compound  space group  system  method  remark  calculated band gap [eV]  measured
Pd5Sr  #191  -  AM05  -  0.00  -
Pb4SSe2Te  #160  -  r²SCAN+SOC  -  0.15  -
ZnPdPtTi  #119  in the unit cell of ScPtPdZn  HISS  -  0.00  -
NiCu5Pt2  #139  -  PBEsol+SOC  -  0.00  -
Hf2CN  Pnnm  -  HSEsol  -  0.00  -
Pt2ZrSe4Te2  #156  -  r²SCAN+D3(BJ)  -  0.00  -
Al4PNSb2  #115  -  r2SCAN meta-GGA  -  0.00  -
Co4V4SiGe3  #215  at 16 GPa  evGW0@PBEsol  -  0.99  -
LiO  #189  at 3 GPa  HSE06 hybrid DFT  -  4.04  LiO (P63/mmc) at ambient pressure: optical gap = 3.0 eV (powder, 295 K, UV/Vis diffuse reflectance)
Sr2CN2BrI  #8  -  DD-r²SCANH  -  6.46  -
WAl6O12  #148  at 2 GPa  HSE06 hybrid DFT  -  4.23  -
SrMg3O4  #65  -  rSCAN  -  4.00  -
Cd3HgS2Te2  #156  in the unit cell of HgZn3S2Te2  HSEsol  -  0.54  -
MnBaSO  #11  ε_biax = +2% in the (010) plane  DFT (PBEsol)  doubtful: it relaxed to a cell whose proportions differ from the given one's by over 8%  1.01  -
Al2GaN2P  #4  -  DFT (PBEsol)  -  2.61  -
CdSbP  #24  -  HSE06 hybrid DFT  -  0.48  -
CoPt4  I4/mmm  -  HSE06 hybrid DFT  -  0.00  -
Ni3SrSi2  #191  -  r2SCAN meta-GGA  -  0.00  -
AgSr4As  #10  -  HSE06+D3(BJ)  -  0.00  -
β-PtO2  -  -  M08-SO  -  5.04  PtO2 (P-3m1): band gap = 1.3 eV (film, optical)
In6P2As3Sb  #156  -  r²SCAN+D3(BJ)  -  0.00  -
Pb2Ag2S3  #12  in the unit cell of Na2Pb2S3  r2SCAN meta-GGA  -  1.19  -
1T-SnSe2  P-3m1  +1.5% uniaxial strain along [11-20]  rVV10  doubtful: the gap is so narrow that the bands may be crossed or inverted  0.03  unstrained SnSe2 (P-3m1): band gap = 1.03 eV
Ag2PtPd3S6  #164  -  HSE06 hybrid DFT  -  1.36  -